Simulation summary

With DFT (LDA), we obtain for MgAl$_2$Se$_3$S (space group No. 8) an atomic volume of 23.3 Å3/atom.
Calculations on intermetallic La$_2$PdCuAl$_4$ (space group No. 38) with DFT-PBEsol (remark: without LO-TO splitting) yield a highest Γ-point phonon frequency of 350 cm⁻¹.
With DFT-HSE06, we obtain for ordered Sc$_{0.8}$Ga$_{0.2}$N (space group No. 166) a conduction-band effective mass of 0.34 m₀.
With SCAN, we obtain for the yttrium hafnium arsenide YHfAs (space group No. 129) a ΔH$_f$ of -1.04 eV/atom.
Calculations on cesium trichlorostannate (CsSnCl$_3$) (space group No. 140) with PBEsol0 yield an atomic volume of 33.1 Å3/atom. Experiment gives CsSnCl3 (Pm-3m) a volume of 33.35 Å³/atom (diffraction).
With DFT-PBEsol, we obtain for the strontium gold phosphide SrAuP (space group No. 187) a min. optical phonon freq. at Γ (imag. as negative) of 94.98 cm⁻¹.
Calculations on TiAs (space group P63/mmc) (at 5 GPa) with HSE03 yield a near-Fermi-level density of states (DOS, window half-width ≈ 0.2 eV) of 0.328 states/eV per atom.
With PBEsol+DMFT, we obtain for the lanthanum cobalt antimonide LaCo$_2$Sb$_2$ (space group No. 69) a calculated electronic band gap of 0.00 eV.
Calculations on KSnH (space group Ama2) (-3% biaxial strain in the (001) plane) with DFT (LDA) (remark: doubtful: it relaxed to a cell whose proportions differ from the given one's by over 8%) yield an energy difference ΔE with respect to the unstrained lattice of 6.242 meV atom⁻¹ and an avg. in-plane stress (+ = tension) of -1.361 GPa.
Calculations on potassium metaaluminate (KAlO$_2$) (space group No. 194) with DFT-r2SCAN yield a min. optical phonon freq. at Γ (imag. as negative) of 96.19 cm⁻¹, an average high-frequency dielectric constant of 3.050, a long-wavelength index of refraction (isotropic average) of 1.747 and an optical birefringence (extraordinary minus ordinary) of 0.018. In the lab, KAlO2 (cubic, Fd-3m) shows a refractive index of 1.603 (single crystal, at 589 nm).
With rVV10, we obtain for POF (space group P21) a min. optical phonon freq. at Γ (imag. as negative) of 58.77 cm⁻¹.
With DFT-PBEsol, we obtain for the cobalt silicide Co$_4$Si (space group No. 87) (-1% uniaxial deformation along [001]) (remark: without LO-TO splitting) a highest Γ-point phonon frequency of 333 cm⁻¹.
Calculations on the cobalt aluminum germanide Co$_4$Al$_3$Ge (space group No. 123) with DFT-PBEsol yield a total magnetic moment per atom of 0.15 μB/atom.
Calculations on the tin silicide Sn$_3$Si$_4$ (space group No. 166) with DFT-PBEsol yield a ΔH$_f$ of 0.14 eV/atom.
Calculations on Cd$_3$Se$_2$Te (space group No. 156) with WC yield a ΔH$_f$ of -0.48 eV/atom.
With DFT-HSE06, we obtain for Rh$_4$As$_4$SeS$_3$ (space group No. 146) a calculated electronic band gap of 1.82 eV.
With DFT-r2SCAN, we obtain for K$_4$Pb$_2$S$_2$TeSe (space group No. 6) a calculated electronic band gap of 1.46 eV.
With DFT-HSE06, we obtain for the cobalt scandium nitride CoSc$_3$N (space group No. 221) (remark: without LO-TO splitting) a highest Γ-point phonon frequency of 443 cm⁻¹.
Calculations on VSnS$_2$Se$_2$ (space group No. 164) (+2% (0001) biaxial strain, out-of-plane dimension fixed) with rVV10 yield a total magnetic moment per atom of 0.17 μB/atom.
With rVV10, we obtain for Nb$_2$W$_2$CN$_3$ (space group No. 25) a near-Fermi-level density of states (DOS, window half-width ≈ 0.2 eV) of 0.296 states/eV per atom.
Calculations on intermetallic CrRh$_2$ (space group No. 71) with DFT-HSE06 (remark: not the ground state; doubtful) yield a near-Fermi-level density of states (DOS, window half-width ≈ 0.2 eV) of 0.777 states/eV per atom, an average electron speed at the Fermi level of 4.835 10⁵ m/s, a polycrystalline shear modulus in the Voigt-Reuss-Hill approximation of 128.4 GPa, an E$_{VRH}$ of 335.2 GPa, a ν$_H$ of 0.305 and a longitudinal sound speed in the polycrystalline material of 6.409 km/s.
Calculations on Cs$_2$KMoBrF$_5$ (space group No. 107) ((001)-plane biaxial strain: -1.5%) with r²SCAN+D3(BJ)-ATM yield a total magnetic moment per atom of 0.30 μB/atom.
With DFT-HSE06, we obtain for SnPbGe$_2$Si$_8$ (space group No. 1) ((010)-plane biaxial strain: -1.2%) an atomic volume of 22.5 Å3/atom.
Calculations on intermetallic Ca$_3$Cd$_2$ (space group No. 164) with WC yield a calculated electronic band gap of 0.00 eV.